DFT results

Crystal	Symmetry	System	Functional	Remark	Result	lab value
Ca4Au4AsP3	Fmm2, No. 42	-	r²SCAN+SOC	-	formation enthalpy -1.00 eV/atom	-
TeS2 (tellurium disulfide)	P-3m1, No. 164	-3% isotropic strain within the (0001) plane	r²SCAN+D3(BJ)	-	a-axis length 3.676 Å; cell length c 6.017 Å; density 4.522 g cm⁻³; ⟨dNN⟩ 2.653 Å; min. Te–1NN distance 2.653 Å; longest Te–neighbour distance in the first coordination sphere 2.653 Å	-
Pb3ZnS2Te2	R3m	-	N12	doubtful: it includes the strain energy of another functional's geometry	formation enthalpy -0.26 eV/atom	-
LuTi2TaO8	I-4m2, No. 119	-	PBEsol	-	low-frequency dielectric constant 21.0	-
AgCd2InS4	I-42m, No. 121	-1.5% isotropic strain within the (001) plane	r2SCAN	-	cell volume per atom 24.8 Å^3/atom	-
rutile germanium dioxide	-	+1% uniaxial deformation along [001]	GW (G₀W₀@HSE06)	-	theoretical lowest direct band-gap energy E_dir 4.621 eV	unstrained GeO2 (rutile, P42/mnm): band gap = 4.68 eV (10 K, optical absorption)
Na2YScSe4	P2/m, No. 10	-	optPBE-vdW	-	formation enthalpy -1.72 eV/atom	-
ZrScSb	P4/nmm	-	r2SCAN	-	DOS within ~0.4 eV of EF 0.856 states/eV per atom; largest normal-mode wavenumber at the simulation cell's Brillouin-zone center 276.5 1/cm; formation energy referenced to the P4/nmm phases of Sc2Sb and Zr2Sb 65.50 meV atom⁻¹	-
ZrTa2C2	Immm, No. 71	-	HSE06	-	formation enthalpy -0.84 eV/atom	-
Li2AlH5	P4/mmm, No. 123	-	SevenNet-0 (machine-learned potential)	doubtful: the cell is unstable against strain in DFT	elastic stiffness c11 54.15 GPa; elastic stiffness c12 -9.46 GPa; elastic stiffness c13 6.02 GPa; elastic stiffness c33 78.20 GPa; elastic stiffness c44 -42.97 GPa	-
PdAuAgSn	I-4m2, No. 119	-	HSE06	-	formation enthalpy -0.29 eV/atom	-
SrPbP	P4/nmm, No. 129	at a pressure of 1.5 GPa	PET-MAD-S 1.6 (machine-learned potential)	without LO-TO splitting	maximum zone-center phonon frequency (no LO-TO splitting) 325 1/cm	-
Mn2CoMoO6	R3, No. 146	-	r²SCAN-L	doubtful	DOS within ~0.2 eV of EF 0.255 states/eV per atom; spin polarization near the Fermi level -99.11 %; maximum site-projected spin moment 2.296 Bohr magnetons	-
KNa2LaI6	R3	-	PBEsol	-	lowest zone-center optical phonon frequency (negative if imaginary) 26.46 1/cm; relative permittivity εr (electronic contribution, averaged over directions) 3.546; directionally averaged long-wavelength refractive index 1.883; linear birefringence (e-ray index minus o-ray index) 0.008	-
Nb2TaMo2	I4/mmm, No. 139	-	HSE03	-	DOS within ~0.2 eV of EF 0.748 states/eV per atom	-
Mg2SiO4 (magnesium orthosilicate)	Fddd, No. 70	-	LDA	doubtful: it includes the strain energy of another functional's geometry	formation enthalpy -3.12 eV/atom	Mg2SiO4 (olivine, Pnma): formation enthalpy = -2170.4 kJ/mol (298.15 K)
AlRu2B2	P4/mbm, No. 127	-	AM05	-	DOS within ~0.2 eV of EF 0.395 states/eV per atom	-
InGaAsP	I212121, No. 24	-	PET-OMAD-S (machine-learned potential)	-	formation enthalpy -0.27 eV/atom	-
SnGe3SeS2Te	Pm, No. 6	-	HSE06	doubtful: it includes the strain energy of another functional's geometry	formation energy referenced to the Pm phases of SnGe3Se3Te and SnGe3S3Te 9.298 meV atom⁻¹	-
In3Ga3As2P4	Pmm2, No. 25	-	r2SCAN	-	cell volume per atom 23.7 Å^3/atom	-
ferroelectric lithium tantalate	-	-1.6% isotropic strain within the (10-10) plane	PBEsol	-	strain energy 5.036 meV atom⁻¹; average in-plane stress (σxx + σyy)/2 (tensile > 0) -4.850 GPa	-
Al3Ga	Pm-3m	-	r2SCAN	-	formation enthalpy 0.05 eV/atom	-
SrMgCu2	R-3m, No. 166	-	HSE06	-	formation enthalpy -0.08 eV/atom	-
Er2PdAg	P4/mmm, No. 123	-	PBEsol	-	DOS within ~0.2 eV of EF 3.669 states/eV per atom; mean carrier speed at the Fermi energy 0.998 10⁵ m/s; spin polarization near the Fermi level -82.51 %; maximum site-projected spin moment 2.504 Bohr magnetons	-
SrYAg2	P4/mmm, No. 123	-	HSEsol	-	theoretical Eg 0.00 eV	-
V2In	I4/mmm, No. 139	-1.5% uniaxial deformation along [001]	PET-OMat-S (machine-learned potential)	-	strain energy 1.976 meV atom⁻¹; uniaxial stress (tension positive) -2.596 GPa	-
In4AlP5	Imm2, No. 44	-	PET-OMAD-S (machine-learned potential)	-	cell volume per atom 24.3 Å^3/atom	-
CaZn2Bi2	C2/m, No. 12	-	PBEsol	-	cell volume per atom 26.7 Å^3/atom	-
IrCo2Al2Ga	I4/mmm, No. 139	-	HSE03	-	theoretical Eg 0.00 eV	-
PdNi2Sn	P4/mmm, No. 123	-	HSE06	-	formation enthalpy -0.30 eV/atom	-
Au2CdSiTe4	I-42m, No. 121	-	PBEsol	-	modulus of rigidity (Hill average) 16.26 GPa; E_VRH 44.39 GPa; elastic stiffness c11 69.04 GPa; elastic stiffness c12 48.29 GPa; elastic stiffness c13 48.22 GPa; elastic stiffness c33 64.38 GPa	-
CdAlSiN3	P21, No. 4	+1.5% isotropic strain within the (100) plane	HSEsol	-	theoretical Eg 3.29 eV	-